First-principles data

tetragonal KMgBi [P4/nmm, No. 129] | r2SCAN | ρ: 4.48 g/cm3 | cohesive energy: 2.24 eV/atom
orthorhombic RbTaO₃ [Amm2, No. 38] | r²SCANh | formation energy: -2.84 eV/atom
Li3Al2H8(BH4) [Pnma] | r2SCAN | ρ: 0.71 g/cm3 | energy relative to the most stable decomposition products: 37 meV/atom | cohesive energy: 2.80 eV/atom
orthorhombic CsTaTe₃ [Cmc2₁, No. 36] | r2SCAN | formation energy: -0.77 eV/atom
tetragonal YRuP [P4/nmm, No. 129] | r2SCAN | ρ: 6.79 g/cm3 | cohesive energy: 5.70 eV/atom
rhombohedral RbAgV₂Se₄ [R-3m, No. 166] | r2SCAN | formation energy: -0.85 eV/atom
orthorhombic LaBiF₈ [Cccm, No. 66] | r2SCAN | magnetization M: 0.00 Bohr magnetons per atom
hexagonal GdIr₃Si₂ [P6/mmm, No. 191] | r2SCAN | atomic volume: 16.2 A^3/atom
cubic BiF₃ | r2SCAN | magnetization M: 0.00 Bohr magnetons per atom
tetragonal Ba₂Mg₄PtHg₃ [P4mm, No. 99] | r2SCAN | formation energy: -0.46 eV/atom
C15 Laves phase CeIr₂, spin-paired calculation | PBE | atomic volume: 18.5 A^3/atom
trigonal MgB₂H₂ [P-3m1, No. 164] | PBE | modulus of rigidity: 102 GPa | modulus of elasticity: 240 GPa
ReIr3 [Pm-3m] | r2SCAN | formation energy: -0.10 eV/atom
monoclinic TcO(SO₄)·H₂O [C2/m, No. 12] | r2SCAN | magnetization M: 0.30 Bohr magnetons per atom
ZrFe2Ge2 [I4/mmm] | r2SCAN | ρ: 7.51 g/cm3 | cohesive energy: 4.91 eV/atom | DOS(EF): 0.275 per eV per atom
Os2MnSb [Fm-3m] | r2SCAN | largest atomic magnetic moment: 3.75 μ_B | saturation magnetization: 0.00 T | absolute DOS spin polarization at EF: 0.0 % | energy change from FM to the most stable non-FM ordering: -13 meV per magnetic atom
rhombohedral Tl₂Ba₂Se₃ [R-3m, No. 166] | r²SCAN+rVV10 | ρ: 6.22 g/cm3 | cohesive energy: 4.00 eV/atom
CrMoI6 [Fdd2] | PBE | formation energy: -0.31 eV/atom
trigonal Li₃TbBi₂ [P-3m1, No. 164] | HSE06 (remark: 4f levels left out) | calculated direct gap Eg^dir: 1.17 eV
cubic NaCl [Pm-3m, No. 221] | r2SCAN | atomic volume: 27.0 A^3/atom [experiment: NaCl (Fm-3m): volume 22.42 Å³/atom (295 K, diffraction)]
cubic NaLiS [P2₁3, No. 198] | r2SCAN | calculated direct gap Eg^dir: 3.49 eV
KFe4Se4 [Amm2], compare: mixture | PBEsol against the same mixture | ΔE vs. competing-phase mixture (PBEsol): 48 meV/atom
triclinic CuSnF₆ [P-1, No. 2] | r2SCAN (remark: the magnetic order is undecided) | magnetization M: 0.00 Bohr magnetons per atom
Nb3Si [Pnma] | r2SCAN | magnetization M: 0.00 Bohr magnetons per atom